DFT results

GGA-PBE run on MnCo (space group Cmmm), at a pressure of 6 GPa finished: calculated band gap = 0.00 eV
GGA-PBEsol run on Ti₃SrBa₂O₉ (space group P4mm), (001)-plane biaxial strain: +2.4%, cell clamped out of plane finished: directional harmonic mean hole mass ⟨1/m_h*⟩⁻¹ = 1.256 m0
LDA run on rock-salt HfN (space group Fm3̄m) finished: calculated density = 14.37 g/cm3, average nearest-neighbor distance = 2.232 angstrom, a-axis lattice constant = 4.464 angstrom, average Hf-site bond length (6 nearest neighbors) = 2.232 angstrom [measured: density 13.9 g/cm³ (cubic), a = 4.52 Å (fcc)]
r²SCAN run on YMn6Sn6 (space group P6/mmm) finished: calculated band gap = 0.00 eV
GGA-PBE run on Nb₂SnTe₆, free-standing 2D crystal finished: calculated band gap = 0.00 eV
PET-OMat-S (machine-learned potential) run on Cd3SnS4 (space group Cmmm) (remark: without LO-TO splitting) finished: highest phonon wavenumber at q = 0 (without LO–TO splitting) = 236 cm^-1
rev-vdW-DF2 run on CuGe₂SnO₅ (space group P3m1), +1.5% strain along [11̄00], no Poisson relaxation finished: electronic density of states near the Fermi level (within about 0.2 eV) = 0.269 states/eV per atom, ΔE vs. the undeformed cell = 1.559 meV/atom, σ_uniaxial (tensile > 0) = 2.476 GPa
MS2 run on NbVO₄ (space group P4̄m2), lattice parameters set to ScNbO₄ values finished: total magnetic moment per atom = 0.33 μ_B/atom
MACE-MPA-0 (machine-learned potential) run on Sn₂CdMgO₆ (space group Pmn2₁), -0.75% (001) biaxial strain finished: V/N = 11.8 A^3/atom
GGA-PBEsol run on ordered CsCl₀.₅Br₀.₅ (space group P4/mmm), (001)-plane biaxial strain: +3%, cell clamped out of plane finished: lowest zone-center optical phonon frequency (negative if imaginary) = 27.15 cm^-1, average high-frequency dielectric constant = 2.966, orientationally averaged refractive index in the long-wavelength limit = 1.722, birefringence Δn (n_e − n_o) = -0.002
GGA-PBE run on ZrHfGe₂O₈ (space group C222) finished: electron effective mass = 0.57 m0
GGA-PBE run on SnHfS₂Se₂, free-standing 2D crystal, uniaxially strained in-plane by -3%, normal to a shortest lattice vector finished: in-plane transverse strain = 1.209 %
SevenNet-l3i5 (machine-learned potential) run on Ni₂Nb₂GeSi₃ (space group Pm) (remark: doubtful: it relaxed to a cell whose proportions differ from the given one's by over 8%) finished: Hill shear modulus = 50.69 GPa, Young's modulus (Voigt–Reuss–Hill average) = 135.7 GPa
PET-MAD-S 1.6 (machine-learned potential) run on Na2AuClBr2 (space group P3m1) finished: formation energy per atom = -1.25 eV atom⁻¹
PET-OMat-S (machine-learned potential) run on Ta₄W₃ (space group R3m) (remark: without LO-TO splitting) finished: highest phonon wavenumber at q = 0 (without LO–TO splitting) = 172 cm^-1
PBE+U run on delafossite YCuO2 (space group R-3m), +1% uniaxial strain along [0001] finished: calculated band gap = 3.09 eV [measured: unstrained YCuO2 (phase not stated): optical gap 3.5 eV]
rigid-ion Morse (force field) run on ordered Sn₀.₇₅Si₀.₂₅O₂ (space group R3̄) (remark: without LO-TO splitting) finished: highest phonon wavenumber at q = 0 (without LO–TO splitting) = 827 cm^-1
GGA-PBE run on Ni₆FeOs (space group C2/m), (001)-plane biaxial strain: +3%, cell clamped out of plane finished: total magnetic moment per atom = 0.63 μ_B/atom
PET-MAD-S 1.6 (machine-learned potential) run on Sr2In2AlPb (space group P3m1), +3.6% uniaxial strain along [1-100] finished: ΔE vs. the undeformed cell = 2.981 meV/atom, σ_uniaxial (tensile > 0) = 0.265 GPa
r²SCAN run on 2H delafossite AlCuO₂, (0001)-plane biaxial strain: +2.4%, cell clamped out of plane (remark: without LO-TO splitting) finished: highest phonon wavenumber at q = 0 (without LO–TO splitting) = 826 cm^-1 [measured: unstrained AlCuO2 (delafossite, R-3m): highest zone-centre phonon 767 cm⁻¹ (powder, Raman spectroscopy)]
r2SCAN+D4 run on ordered Sr₀.₂₅Ca₀.₇₅Si₂ (space group C222), under uniaxial strain of -2.4% in the [010] direction finished: electronic density of states near the Fermi level (within about 0.4 eV) = 0.270 states/eV per atom
PBE0@PBE run on Ge₃S₂Se (space group I4/mmm) (remark: doubtful: the step to a band edge, which was taken from another method's bands, may not hold here) finished: calculated band gap = 0.00 eV
GGA-PBE run on Al₃Cu₃Ir₂ (space group P6̄m2), at a pressure of 6 GPa finished: a-axis lattice constant = 4.171 angstrom, lattice parameter c = 7.590 angstrom, calculated density = 9.526 g/cm3, average nearest-neighbor distance = 2.443 angstrom, distance from aluminum to the closest atom in its first coordination shell = 2.408 angstrom, longest Al–X distance (X = first-shell neighbor) = 2.743 angstrom
rSCAN run on AlGaPAs (space group Pmm2), under uniaxial strain of -2.4% in the [010] direction finished: V/N = 21.4 A^3/atom
PET-OMat-S (machine-learned potential) run on GaTlSb₂ (space group P4/mmm) (remark: doubtful: it relaxed to a cell whose proportions differ from the given one's by over 8%) finished: C11 = 56.31 GPa, C12 = 61.25 GPa, C13 = 19.67 GPa, C33 = 50.92 GPa, C44 = 9.37 GPa
LDA run on HfS₃ (space group P2₁/m), +3% (001) biaxial strain finished: V/N = 19.9 A^3/atom
SevenNet-l3i5 (machine-learned potential) run on Pb₂CGe (space group P4̄m2) finished: C44 = 14.82 GPa
GGA-PBEsol run on NiPd₂B₃ (space group Cmcm), +3% strain along [010], no Poisson relaxation finished: electronic density of states near the Fermi level (within about 0.4 eV) = 0.324 states/eV per atom, ΔE vs. the undeformed cell = 8.984 meV/atom, σ_uniaxial (tensile > 0) = 9.581 GPa
PW91 run on LiMn (space group Pm3̄m) (remark: doubtful: it includes the strain energy of another functional's geometry) finished: formation energy per atom = 0.39 eV atom⁻¹
GGA-PBE run on InGaSSe, sheet, +2% uniaxial strain along a shortest lattice vector (remark: doubtful) finished: conduction band minimum below the vacuum level = 4.69 eV
GGA-PBEsol run on TaLa₂LiO₆ (space group P2₁/c), -2% (001) biaxial strain finished: V/N = 12.4 A^3/atom
PET-OMat-S (machine-learned potential) run on Al₂GaSr₂Ge (space group Pmm2), +1.5% (100) biaxial strain finished: V/N = 27.1 A^3/atom